Crystal	Symmetry	System	Functional	Remark	Top optical phonon [cm-1]	measured
BiIn2SbTe6	Cm	-	rVV10	without LO-TO splitting	148	-
CdZn<sub>2</sub>S<sub>3</sub>	No. 157	-	DFT-PBEsol	without LO-TO splitting	333	-
SmIrPt	Imma	-	SevenNet-l3i5 (machine-learned potential)	without LO-TO splitting	205	-
Hg<sub>4</sub>CdSe<sub>2</sub>Te<sub>3</sub>	No. 44	+1% (010) biaxial strain, out-of-plane dimension fixed	DFT (r2SCAN)	without LO-TO splitting	161	-
KAl<sub>2</sub>NbO<sub>6</sub>	No. 146	-	DFT (r2SCAN)	without LO-TO splitting	784	-
CaLaPd	No. 63	-	DFT (r2SCAN)	without LO-TO splitting	170	-
MgCuP	No. 216	-	DFT (r2SCAN)	without LO-TO splitting	334	-
Cd4SnSb	P4/mmm	-	DFT-PBEsol	without LO-TO splitting	125	-
CrS	P63/mmc	-	HSEsol	not the ground state; doubtful; without LO-TO splitting	287	-
NiSi<sub>2</sub>	No. 58	-	DFT-PBEsol	without LO-TO splitting	427	-
Nb<sub>2</sub>CrMn	No. 225	+2% [001] uniaxial strain, lateral dimensions fixed	DFT (r2SCAN)	without LO-TO splitting	262	-
Ta5Pt3	Cmmm	-	hybrid DFT (HSE06)	without LO-TO splitting	198	-
CuSiO<sub>3</sub>	No. 51	+1% biaxial strain parallel to (001)	rVV10	not the ground state; without LO-TO splitting	1021	-
MgZn4SSe4	R3m	-	DFT (r2SCAN)	without LO-TO splitting	340	-
purple plague (AuAl2)	Fm-3m	-	SOGGA	without LO-TO splitting	272	-
Cu3N	Pm-3m	-	hybrid DFT (HSE06)	without LO-TO splitting	661	Cu3N (cubic anti-ReO3, Pm-3m): highest zone-centre phonon = 629.1 cm⁻¹ (film, FTIR reflectivity and transmissivity)
B<sub>5</sub>PAs<sub>3</sub>Sb	No. 160	-	DFT (r2SCAN)	without LO-TO splitting	766	-
zincblende MgSe	-	-	SOGGA11	without LO-TO splitting	254	-
CrSe	P63/mmc	-	hybrid DFT (HSE06)	not the ground state; without LO-TO splitting	247	-
Nb<sub>4</sub>AsP<sub>3</sub>	No. 25	-1.5% biaxial strain parallel to (001)	PET-MAD-S 1.6 (machine-learned potential)	without LO-TO splitting	370	-
Cs2YbCl4	I4/mmm	at 1.5 GPa	hybrid DFT (HSE06)	without LO-TO splitting	264	-
MgCdSi2P4	I-4	-2.4% biaxial strain in the (001) plane	HISS	without LO-TO splitting	517	-
Ti<sub>3</sub>VAl<sub>2</sub>C<sub>2</sub>	No. 156	-	MACE-MPA-0 (machine-learned potential)	without LO-TO splitting	598	-
ZrSn<sub>2</sub>S<sub>2</sub>Se<sub>4</sub>	No. 156	uniaxial strain ε = +2.4% along [0001]	rVV10	without LO-TO splitting	297	-
SiBiTe<sub>3</sub>	No. 148	-	DFT (LDA)	without LO-TO splitting	496	-
InSBr	No. 12	-	rVV10	without LO-TO splitting	294	-
AlB<sub>3</sub>P<sub>2</sub>Bi<sub>2</sub>	No. 35	-	DFT (r2SCAN)	without LO-TO splitting	705	-
CaP<sub>2</sub>O<sub>6</sub>	No. 12	-	hybrid DFT (HSE06)	without LO-TO splitting	1295	-
Co<sub>2</sub>PtNi	No. 139	-2% biaxial strain parallel to (100)	DFT-PBEsol	without LO-TO splitting	267	-
CdAt3	C2	-	PET-MAD-S 1.6 (machine-learned potential)	without LO-TO splitting	131	-
TaWMo<sub>4</sub>	No. 65	-	PET-OMat-S (machine-learned potential)	without LO-TO splitting	266	-
TiTe2	P63mc	+3% biaxial strain in the (0001) plane	HSE06+D3(BJ)	without LO-TO splitting	298	-